Simulation summary

At the PBE level, Ag₃CuIn₈ in C222 (-1.6% uniaxial strain along [100]) shows a density of states within about 0.4 eV of the Fermi energy of 0.402 states/eV per atom and a uniaxial tensile stress (negative in compression) of -0.382 GPa.
At the PBE level, ordered Hf₀.₅Zr₀.₅N in P3m1 shows a density of states within about 0.4 eV of the Fermi energy of 0.327 states/eV per atom.
At the PBEsol level, ordered Zr₀.₅Ti₀.₅Mo₂N₃ in P3̄m1 shows a density of states within about 0.4 eV of the Fermi energy of 0.364 states/eV per atom.
Measurements on FeO (Fm-3m) find an ordered moment of 4.03 μB (for Fe, for the composition Fe₀.₉₉O, at 8 K, by neutron diffraction, on a powder). At the revPBE level, FeO in I4̄m2 (at 3 GPa) shows a density of states within about 0.4 eV of the Fermi energy of 1.104 states/eV per atom and a highest spin magnetic moment among all atomic sites of 2.817 Bohr magnetons.
At the r2SCAN level, NbHf₃O₈ in P2/m (+1% uniaxial strain along [010]) (remark: doubtful) shows a density of states within about 0.4 eV of the Fermi energy of 0.246 states/eV per atom.
At the r2SCAN level, ordered Hf₀.₅Zr₀.₅TaO₄ in Pm (-1.5% uniaxial strain along [100]) shows a density of states within about 0.4 eV of the Fermi energy of 0.396 states/eV per atom, an energy relative to the unstrained structure of 1.792 meV per atom and a uniaxial tensile stress (negative in compression) of -3.309 GPa.
According to PBE+D3(BJ), TiPt₃S₆Se₂ in P3m1 (+2.4% biaxial strain in the (0001) plane) (remark: doubtful) has a density of states within about 0.4 eV of the Fermi energy of 0.247 states/eV per atom.
According to TPSS, TiTaNbC₃ in P3̄m1 (P-3m1 order with 33% unlike pairs) has a density of states within about 0.4 eV of the Fermi energy of 0.317 states/eV per atom.
According to LDA, ordered TiGe₀.₂₅Si₁.₇₅ in C2 (+3% uniaxial strain along [001]) (remark: doubtful: the average over energy may be far from the value at the Fermi level itself, and can even change the other way) has a density of states within about 0.4 eV of the Fermi energy of 0.364 states/eV per atom.
At the PBEsol level, ZrTi₆PtSi₈ in Pm (+1.5% uniaxial strain along [001]) shows a density of states within about 0.4 eV of the Fermi energy of 0.518 states/eV per atom, an energy relative to the unstrained structure of 1.011 meV per atom and a uniaxial tensile stress (negative in compression) of 1.506 GPa.
At the r²SCAN+rVV10 level, CdCuPb₂O₄ in I4mm shows a density of states within about 0.4 eV of the Fermi energy of 0.185 states/eV per atom.
At the RPBE level, Mg₁₀TlIn in C2 shows a density of states within about 0.4 eV of the Fermi energy of 0.392 states/eV per atom.
According to LAK, W3Ti4MoSi8 in Pm (+1.6% biaxial strain in the (010) plane, other dimensions held) has a density of states within about 0.4 eV of the Fermi energy of 0.587 states/eV per atom.
According to PBEsol, C14 Be₂V in P6₃/mmc (remark: doubtful) has a density of states within about 0.4 eV of the Fermi energy of 0.691 states/eV per atom.
According to PBE, LaPt₂B in P6₂22 (+1.5% biaxial strain in the (0001) plane) has a density of states within about 0.4 eV of the Fermi energy of 0.345 states/eV per atom, an energy relative to the unstrained structure of 3.688 meV per atom and an average in-plane stress (σ_xx + σ_yy)/2 (tensile > 0) of 2.117 GPa.
According to PBEsol, Ti₂NbAlC₂ in P3m1 (at 9 GPa) has a density of states within about 0.4 eV of the Fermi energy of 0.318 states/eV per atom.
At the PBEsol level, Ga₅SbN₄As₂ in P3m1 shows a density of states within about 0.4 eV of the Fermi energy of 0.157 states/eV per atom.
According to PBE, CsKNO₈I in I4̄m2 (+2.4% uniaxial strain along [110], other dimensions held) (remark: doubtful: the average over energy may be far from the value at the Fermi level itself, and can even change the other way) has a density of states within about 0.4 eV of the Fermi energy of 0.639 states/eV per atom.
According to PBEsol, hexagonal CuSe has a density of states within about 0.4 eV of the Fermi energy of 0.311 states/eV per atom.
According to PBE, Ruddlesden–Popper Sr₃Ru₂O₇ in I4/mmm has a density of states within about 0.4 eV of the Fermi energy of 0.387 states/eV per atom, a spin polarization near E_F of -28.69 % and a highest spin magnetic moment among all atomic sites of 1.072 Bohr magnetons.
At the PBEsol level, Cu₇AuIn₄ in P2/m shows a density of states within about 0.4 eV of the Fermi energy of 0.233 states/eV per atom.
At the PBE level, Nb₃Ru₂Al₇ in Fmmm shows a density of states within about 0.4 eV of the Fermi energy of 0.700 states/eV per atom.
At the r2SCAN level, Ba2LaCu3O7 in Pmmm (+2% biaxial strain in the (001) plane, other dimensions held) shows a density of states within about 0.4 eV of the Fermi energy of 0.400 states/eV per atom and an average in-plane stress (σ_xx + σ_yy)/2 (tensile > 0) of 5.999 GPa.
According to rev-vdW-DF2, alpha-AgF₂ has a density of states within about 0.4 eV of the Fermi energy of 0.573 states/eV per atom.